Simulation summary

With r²SCAN+rVV10, we obtain for Hg2SO4 (P2/c) a highest vibration at Γ, without the longitudinal shift of 1184 cm⁻¹, a scattering efficiency of the strongest Raman line between 120 and 400 cm⁻¹ of 323.6 10⁻⁹ per cm and steradian, a share of the strongest Raman line between 120 and 400 cm⁻¹ in the spectrum's area of 27 % and a scattering efficiency of all the Raman lines between 120 and 400 cm⁻¹, longitudinal ones aside of 693.2 10⁻⁹ per cm and steradian.

Calculations on the sodium copper oxide NaCuO2 (C2/m) with r²SCAN+U yield a highest vibration at Γ, without the longitudinal shift of 677 cm⁻¹, a share of the strongest infrared line in the strength of all of 72 %, a strength of the strongest infrared line of 1172 km/mol per formula unit, a strength per volume of all the infrared lines of 35.87 km/mol per Å³ and a frequency of the strongest infrared line of 601 cm⁻¹.

As measured, LiNbO3 (R-3) has a highest zone-centre phonon of 738 cm⁻¹ (powder, Raman scattering). With r2SCAN, we obtain for trigonal LiNbO3 a highest vibration at Γ, without the longitudinal shift of 889 cm⁻¹, a scattering efficiency of the strongest Raman line between 120 and 400 cm⁻¹ of 908.2 10⁻⁹ per cm and steradian, a share of the strongest Raman line between 120 and 400 cm⁻¹ in the spectrum's area of 17 % and a scattering efficiency of all the Raman lines between 120 and 400 cm⁻¹, longitudinal ones aside of 3433.7 10⁻⁹ per cm and steradian.

With r2SCAN, we obtain for the scandium tantalum boride Sc5Ta2B12 (P2/m) a highest vibration at Γ, without the longitudinal shift of 847 cm⁻¹, a lowest optical vibration of 51 cm⁻¹ and a root-mean-square frequency of the vibrations of 527 cm⁻¹.